DFT results

compound	space group	case	theory	remark	result	experimental value
YAlO₃	R32, no. 155	-	GGA-PBE	doubtful: it includes the strain energy of another functional's geometry	E_form -3.07 eV atom⁻¹	YAlO3 (perovskite, Pnma): formation enthalpy -1813.4 kJ/mol (298 K)
LiNO3	R-3c	neutral N vacancy, 40-atom cell	HSE06@PBE	-	theoretical energy gap between occupied and unoccupied states 3.243 eV; net μ_spin per cell 1 μ_B; maximum local spin moment 0.268 μ_B	-
wurtzite MgTe	-	(112̄0)-oriented surface, 11.4 Å thin film	GGA-PBEsol	-	γ_surf 0.34 J/m²	-
CrSe₂	-	two-dimensional structure	GGA-PBE	-	WF 5.52 eV	-
AlGa5NP2As3	Cm	-	r2SCAN meta-GGA	-	D_calc 4.792 g/cm3; average nearest-neighbour interatomic distance 2.250 Å; a-axis length 14.20 Å; length of lattice vector b 3.790 Å; unit-cell parameter c 9.054 Å; angle β between the conventional lattice vectors a and c 105.9 degrees	-
InI	-	(001)-oriented film, ≈12 Å thick, In → Tl substitution at the outermost In sites	GGA-PBEsol	-	E_vac − E_VBM 5.03 eV	-
TaNbAl₁₀	P312, no. 149	Sn-on-Al substitution (site 4 of 5), 10% Sn substitution	r2SCAN meta-GGA	doubtful	DOS near EF (about ±0.4 eV) 0.292 states/eV per atom	-
InGaSe₂	R3m, no. 160	two-dimensional structure, layer number N = 1	PBEsol+D3	doubtful	CBM depth below vacuum 4.08 eV	-
MoB2	P63/mmc	-	GGA-PBEsol	-	DOS near EF (about ±0.4 eV) 0.280 states/eV per atom	-
RuZnB4	Pmm2	(110) surface, 4.9 Å film	GGA-PBE	-	γ_surf 0.70 J/m²	-
NiO	P4₂/mmc, no. 131	-	GGA-PBEsol	-	volume per atom 9.6 Å³ per atom	NiO (Fm-3m): volume 9.11 Å³/atom (diffraction)
low cristobalite (SiO₂)	-	Ga-on-Si substitution, 12.5% Ga substitution	GGA-PBEsol	doubtful	net μ_spin per cell 0.002 μ_B; maximum local spin moment 0.001 μ_B	-
PdNiGe₂	Pmn2₁, no. 31	-	DFT-LDA	-	DOS near EF (about ±0.2 eV) 0.326 states/eV per atom	-
HfZrO₄	I4₁/a, no. 88	neutral vacant Zr site, cell size N_atoms = 24	BLYP	-	net μ_spin per cell 4 μ_B; maximum local spin moment 0.657 μ_B	-
MoW₂GeSi₅	Cm, no. 8	-	LDA (VWN)	doubtful: it includes the strain energy of another functional's geometry	W₃GeSi₅–Mo₃GeSi₅ mixing energy (Cm endmembers as reference) -0.986 meV/atom	-
CdTe	-	(110)-oriented surface, 11.3 Å thin film	r2SCAN meta-GGA	-	CBM depth below vacuum 3.79 eV	CdTe (cubic, F-43m): electron affinity 4.28 eV